Formula  Symmetry  Theory  Remark  Highest Γ-point phonon frequency [1/cm]  experiment
Lu2Cu2O5  Pna21  r2SCAN  without LO-TO splitting  638  -
Ba2Zn2O2TeSe  P3m1  r2SCAN  without LO-TO splitting  583  -
Sr2AgBiS4  P2/m  r2SCAN+rVV10  has imaginary modes; without LO-TO splitting  276  -
SrSnSiS4  P21/m  r2SCAN  has imaginary modes; without LO-TO splitting  568  -
In4GeS3  I4/mmm  r2SCAN  without LO-TO splitting  212  -
Mg2Ga2S5  P-3m1  r2SCAN+rVV10  without LO-TO splitting  473  -
Sr3CoO5  I4/mcm  r2SCAN+U  has imaginary modes; without LO-TO splitting  730  -
chalcopyrite ZnSnAs2  I-42d  r2SCAN+rVV10  without LO-TO splitting  242  -
Na2SnO3  C2/c  r2SCAN  without LO-TO splitting  589  -
Sn2B2O5  P1  r2SCAN  without LO-TO splitting  1345  -
Cr(PO4)F  C2/c  r2SCAN+U  without LO-TO splitting  1051  -
stannite Ag2CdGeSe4  -  r2SCAN+rVV10  has imaginary modes; without LO-TO splitting  272  -
fibrous red P  P-1  r2SCAN+rVV10  without LO-TO splitting  476  P (orthorhombic A17 black phosphorus, Cmce): highest zone-centre phonon = 467 cm⁻¹ (Raman)
langasite-type Ba3Co3(TeO6)(PO4)2  -  r2SCAN+U  without LO-TO splitting  1063  -
Y2Mo3O12  Pba2  r2SCAN  without LO-TO splitting  998  -
Heusler Ni2TiGa  -  r2SCAN  without LO-TO splitting  259  -
Sb2TeSe5  Cmcm  r2SCAN+rVV10  has imaginary modes; without LO-TO splitting  216  -
hcp Ru  P63/mmc  r2SCAN  without LO-TO splitting  260  -
Ag2GeTe3  Cmc21  r2SCAN+rVV10  without LO-TO splitting  237  -
ThCr2Si2-type SrCo2Si2  -  r2SCAN  without LO-TO splitting  401  -
PrCu2Si2  I4/mmm  r2SCAN  without LO-TO splitting  391  -
BaLa2CuO5  I4/mcm  r2SCAN  has imaginary modes; without LO-TO splitting  614  -
Sr2MnN3  Cmce  r2SCAN  without LO-TO splitting  894  -
RhSbS4  C2/m  r2SCAN+rVV10  without LO-TO splitting  364  -